Simulation summary

* cubic perovskite caesium lead chloride: DFT-PBE Poisson's ratio (Hill average) 0.314, longitudinal speed of sound in a polycrystal 2.975 km/s, transverse speed of sound in a polycrystal 1.550 km/s, elastic Debye temperature 153.9 K; vs experiment: Poisson's ratio = 0.373 (cubic perovskite, 323 K, Hill average of single-crystal constants, pulse ultrasonic elastic constants), longitudinal speed of sound = 2.594 km/s (cubic perovskite, single crystal, 323 K, isotropic Hill average from single-crystal elastic constants, ultrasonic pulse), transverse speed of sound = 1.166 km/s (cubic perovskite, single crystal, 323 K, isotropic Hill average from single-crystal elastic constants, ultrasonic pulse), Debye temperature = 119 K (cubic perovskite, 323 K, from elastic constants, from Hill average velocities, pulse ultrasonic elastic constants)
* half-Heusler LuPtBi: DFT-PBEsol Poisson's ratio (Hill average) 0.312, longitudinal speed of sound in a polycrystal 3.473 km/s, transverse speed of sound in a polycrystal 1.814 km/s, elastic Debye temperature 210.2 K; vs experiment: Debye temperature = 190 K (cubic half-Heusler, calorimetric, specific heat)
* CsRbSnCl6 (F-43m, No. 216): optB88-vdW Poisson's ratio (Hill average) 0.289, longitudinal speed of sound in a polycrystal 2.869 km/s, transverse speed of sound in a polycrystal 1.562 km/s, elastic Debye temperature 167.7 K
* antiperovskite Sc3AlN, in the unit cell of Sc3InN: DFT-PBEsol Poisson's ratio (Hill average) 0.176, longitudinal speed of sound in a polycrystal 8.004 km/s, transverse speed of sound in a polycrystal 5.018 km/s, elastic Debye temperature 636.5 K
* rock-salt SnP (Fm-3m): DFT-PBE Poisson's ratio (Hill average) 0.253, longitudinal speed of sound in a polycrystal 4.821 km/s, transverse speed of sound in a polycrystal 2.773 km/s, elastic Debye temperature 325.4 K
* cubic ReO3 (Pm-3m): DFT-PBEsol Poisson's ratio (Hill average) 0.285, longitudinal speed of sound in a polycrystal 7.705 km/s, transverse speed of sound in a polycrystal 4.224 km/s, elastic Debye temperature 590.9 K; vs experiment: Poisson's ratio = 0.212 (cubic, 300 K, Hill average from single-crystal elastic constants, ultrasonic pulse), Debye temperature = 544.8 K (cubic, single crystal, 300 K, from elastic constants, from Hill average of single-crystal elastic constants, ultrasonic pulse)
* rock-salt InN (Fm-3m), on the lattice of ScN: DFT-PBE Poisson's ratio (Hill average) 0.291, longitudinal speed of sound in a polycrystal 7.211 km/s, transverse speed of sound in a polycrystal 3.915 km/s, elastic Debye temperature 576.6 K; vs experiment: unstrained InN (wurtzite, P63mc): Debye temperature = 660 K (calorimetric, calorimetry)
* gahnite (zinc aluminate): DFT-PBE Poisson's ratio (Hill average) 0.276, longitudinal speed of sound in a polycrystal 8.492 km/s, transverse speed of sound in a polycrystal 4.725 km/s, elastic Debye temperature 732.9 K